Compound, Space group, Method, Remark, E_f [eV per atom], experiment
hexagonal Ba4Ge3S9Cl2, "P63, #173", revPBE, -, -1.36, -
TmPt2, Fd-3m, LAK, -, -1.11, -
cubic Na2Te, "Fm-3m, #225", "PET-OMat (a learned potential that was trained on PBE), at its own relaxed structure and not DFT's", -, -0.95, "formation enthalpy -84 kcal/mol, or -1.21 eV/atom (298 K)"
tetragonal BiOBr, -, vdW-DF-cx, -, -1.21, formation enthalpy -297 kJ/mol
post-perovskite CaIrO3, -, r²SCAN+D3, -, -1.94, -
alpha-BeSO4, -, vdW-DF-cx, -, -1.89, formation enthalpy -281 kcal/mol (298 K)
cubic HoIr, "Pm-3m, #221", revPBE, -, -0.82, "formation enthalpy -161 kJ/mol (298 K, high temperature calorimetry)"
trigonal CaMg2Bi2, "P-3m1, #164", optB88-vdW, -, -0.64, -
cubic Li2Pd3B, "P4332, #212", r2SCAN meta-GGA, -, -0.45, -
Ba4Au3Ge20, Pm-3n, HSE06+D3, -, -0.37, -
chalcopyrite ZnSnAs2, -, HSE06 hybrid DFT, -, -0.26, formation enthalpy -58.6 kJ/mol
monoclinic BiCdO2Cl, "P21/m, #11", HSEsol, -, -1.26, -
orthorhombic PrLuSe3, "Cmcm, #63", DFT (PBE), -, -1.85, -
δ-MoN, "P63mc, #186", PBE0, -, -0.39, "MoN (phase not stated): formation enthalpy -70 kJ/mol, or -0.363 eV/atom"
cubic TmPt3, "Pm-3m, #221", r²SCANh, -, -1.22, "formation enthalpy -364.4 kJ/mol (powder, direct synthesis calorimetry)"
monoclinic Nb3Se5Cl7, "P21/m, #11", vdW-DF-cx, -, -1.10, -
brannerite-type MgV2O6, -, DFT (PBE), it relaxed far from the starting structure, -2.46, "formation enthalpy -2200 kJ/mol, or -2.534 eV/atom (298 K, Kubaschewski's thermochemical tables)"
C15 ZrV2, Fd-3m, optB88-vdW, -, 0.04, -
orthorhombic Ba2HgS5, "Pnma, #62", RPBE, -, -1.08, -
cubic SnTe, -, vdW-DF-cx, -, -0.28, formation enthalpy -61.9 kJ/mol (298.15 K)
CsCl-type HfRh, -, r2SCAN meta-GGA, -, -0.90, formation enthalpy -191.6 kJ/mol (experimental value quoted from Topor and Kleppa)
LiIO3, P63, DFT (PBE), -, -0.93, formation enthalpy -120.31 kcal/mol (298 K)
orthorhombic AgVO2(IO3)2, "Pccn, #56", DFT-LDA, -, -1.12, -
pyrite-type SiAs2, -, HSE06 hybrid DFT, -, 0.04, "SiAs2 (Pbam): formation enthalpy -11.1 kJ/mol (298 K, direct synthesis drop calorimetry)"